DFT results

With r²SCAN, we obtain for Al1 Cu1 Pt1 Ru1 in No. 47 a volume of 13.3 Å³ per atom.
With GGA-PBEsol, we obtain for In2Te in C2/m (-4.5% biaxial strain in the (001) plane) a volume of 28.8 Å³ per atom.
Calculations on In2 O3 S3 Si2 in No. 1 (-1% strain applied along the [001] axis) with HSE06 yield a volume of 17.1 Å³ per atom.
Calculations on N2 O1 V6 in No. 162 with GGA-PBEsol yield a volume of 10.3 Å³ per atom.
With r²SCAN, we obtain for ordered W1.5Mo0.5Ru in No. 123 a volume of 15.2 Å³ per atom.
With GGA-PBEsol, we obtain for La1 Se1 Te1 Y1 in No. 160 a volume of 27.6 Å³ per atom.
With GGA-PBEsol, we obtain for Cu2 Mg1 Se1 Sn1 Te3 in No. 8 a volume of 27.8 Å³ per atom.
With GGA-PBEsol, we obtain for Ag1 Ba2 Cu1 O3 in No. 8 a volume of 21.3 Å³ per atom.
With r²SCAN, we obtain for SrHfO3 (strontium hafnium oxide) in No. 63 ((001)-plane biaxial strain: +2%) a volume of 14.0 Å³ per atom.
With r²SCAN, we obtain for ordered Sn0.5Ge2.5C in No. 35 (under 2 GPa pressure) a volume of 17.8 Å³ per atom.
Calculations on C2 Nb4 S1 Se1 Te2 in No. 8 with r²SCAN+D3(BJ) yield a volume of 18.0 Å³ per atom.
Calculations on SnSi7 in Cm (-1.6% biaxial strain in the (001) plane) with PET-OMat-S (machine-learned potential) yield a volume of 21.6 Å³ per atom.
Calculations on Zr2InAl in P4/mmm with HSE06 yield a volume of 20.5 Å³ per atom.
With HISS, we obtain for Au3 Pt1 in No. 123 a volume of 16.8 Å³ per atom.
Calculations on Al1 Bi3 Ga4 P2 in No. 160 with r²SCAN yield a volume of 27.0 Å³ per atom.
With r²SCAN+SOC, we obtain for Ti6HfAl in P-6m2 (-0.5% biaxial strain in the (0001) plane) a volume of 17.6 Å³ per atom.
With LDA, we obtain for CsCl-type nickel monoaluminide a volume of 11.4 Å³ per atom. As measured, it has a volume of 11.96 Å³/atom (diffraction).
Calculations on Al6 As3 P2 Sb1 in No. 156 with GGA-PBEsol yield a volume of 23.0 Å³ per atom.
With GGA-PBEsol, we obtain for Nb1 Pd8 Pt2 Ta1 in No. 12 (+3% strain applied along the [100] axis) a volume of 15.1 Å³ per atom.
With SevenNet-l3i5 (machine-learned potential), we obtain for ZrTiPbS2 in Cmcm a volume of 19.6 Å³ per atom.
Calculations on Mo2 S7 Se1 W2 in No. 156 ((0001)-plane biaxial strain: -0.75%) with r²SCAN+D3(BJ) yield a volume of 18.0 Å³ per atom.
Calculations on Cd2 Hg1 S1 Se3 Zn1 in No. 25 ((001)-plane biaxial strain: -2.4%) with PET-MAD-S 1.6 (machine-learned potential) yield a volume of 25.9 Å³ per atom.
With WC, we obtain for zinc blende cadmium(II) sulfide ((111)-plane biaxial strain: +1%) a volume of 25.1 Å³ per atom. In the lab, unstrained CdS (F-43m) shows a volume of 24.81 Å³/atom (diffraction).
Calculations on B4 Mo3 in No. 71 with r²SCAN-L yield a volume of 9.7 Å³ per atom.